DFT (r2SCAN) gives orthorhombic Hf1 O1 Ti2(100) [Cmmm] a surface energy γ of 2.01 J/m^2. hybrid DFT (HSE06) gives Ca2Mg3CdNiS7 [R3m] (remark: the magnetic order is undecided) a magnetization M of 0.14 μB/atom. r²SCAN+rVV10 gives triclinic Br2 I2 Ir1 [P$\bar{1}$] an E$_{f}$ of -0.25 eV/atom. r²SCAN+rVV10 predicts that Cs12GaGe4NbS18 [Cm] has a bulk modulus B of 18 GPa. As measured, Co1 Ge1 Mn2 (F-43m) has a saturation moment per atom of 0.7475 μB (polycrystal, 5 K, SQUID). DFT (r2SCAN) gives monoclinic Co1 Ge1 Mn2 [Cm] a magnetization M of 0.00 μB/atom. r²SCAN+U gives cubic Cd3 Co3 Fe2 O12 [Ia$\bar{3}$d] an atomic volume of 11.5 Å³ per atom. DFT-PBEsol predicts that Ni2Pd6Te [I4/mmm] (remark: the magnetic order is undecided) has a magnetization M of 0.27 μB/atom. hybrid DFT (HSE06) predicts that triclinic Al1 As1 F8 [P$\bar{1}$] has a calculated VBM–CBM gap of 7.87 eV.